Compound & Symmetry & Theory & Atomic volume [A^3/atom] & observed \\
\hline
RbAuH$_{2}$ & P6$_{3}$/mmc & PBEsol & 24.2 & - \\
CaCuSi & P63/mmc & LDA & 18.9 & - \\
Co$_{2}$MnIn & Fm-3m & r2SCAN & 13.8 & - \\
Rb$_{2}$HgZnP$_{2}$ & P-6m2 & r2SCAN+rVV10 & 27.7 & - \\
BaPr$_{4}$Pt$_{5}$ & Cmcm & r2SCAN+rVV10 & 25.1 & - \\
KLaGeS$_{4}$ & P2$_{1}$ & r2SCAN & 27.1 & - \\
LiMoF$_{4}$ & Cmmm & r2SCAN+U & 11.9 & - \\
Ca$_{4}$Bi$_{2}$Te$_{3}$Br$_{2}$ & P-3m1 & optB86b-vdW & 33.7 & - \\
Ca$_{3}$AsN & Pm-3m & r2SCAN & 21.3 & Ca3AsN (Pnma): volume = 21.54 Å³/atom (diffraction) \\
ScCdAsSe & P3m1 & r2SCAN & 24.3 & - \\
Rb$_{2}$Ge$_{2}$O$_{5}$ & R32 & r2SCAN+rVV10 & 19.1 & - \\
PbS & Pnma & r2SCAN+rVV10 & 26.2 & PbS (Fm-3m): volume = 25.91 Å³/atom (150 K, diffraction) \\
CaMgTl$_{2}$ & Fm-3m & r2SCAN & 25.9 & - \\
NaOH & R3m & r2SCAN & 9.9 & NaOH (P21/m): volume = 10.98 Å³/atom (diffraction) \\
CrP$_{2}$H & R-3m & r2SCAN+rVV10 & 13.1 & - \\
YFeC & P4$_{2}$/mmc & r2SCAN & 16.0 & - \\
Th$_{2}$GeAs & R-3m & r2SCAN & 27.8 & - \\
Ba$_{3}$N & P6$_{3}$/mcm & r2SCAN+D3 & 44.8 & - \\
RaBa3 & Pm-3m & r2SCAN & 68.8 & - \\
CaSc$_{2}$S$_{4}$ & C2/m & r2SCAN & 22.8 & CaSc2S4 (Pnma): volume = 20.63 Å³/atom (diffraction) \\
SrCdC$_{4}$ & Fmmm & r2SCAN & 16.3 & - \\
Re$_{2}$B & P-3m1 & r2SCANh & 11.9 & - \\
Ca$_{4}$Cd$_{2}$In$_{2}$Te & I4/mmm & PBE & 28.7 & - \\
CrSeI & P4$_{2}$/mmc & r2SCAN+rVV10 & 26.0 & - \\
Sr3Tl2I2 & I4/mmm & r2SCAN+rVV10 & 35.3 & - \\
SrS$_{2}$ & I4/mcm & r2SCAN & 24.0 & - \\
CaBi & P63/mmc & PBEsol & 33.7 & - \\
CaNiAs & P6$_{3}$/mmc & PBEsol & 18.9 & - \\
PtPbBi & Fmmm & r2SCAN+rVV10 & 23.9 & - \\
K$_{2}$Ge$_{4}$O$_{7}$ & R-3m & r2SCAN & 17.1 & - \\
HgAsO$_{3}$ & P-31m & r2SCAN+rVV10 & 15.6 & - \\
LiBH$_{3}$ & Pa-3 & r2SCAN & 7.2 & - \\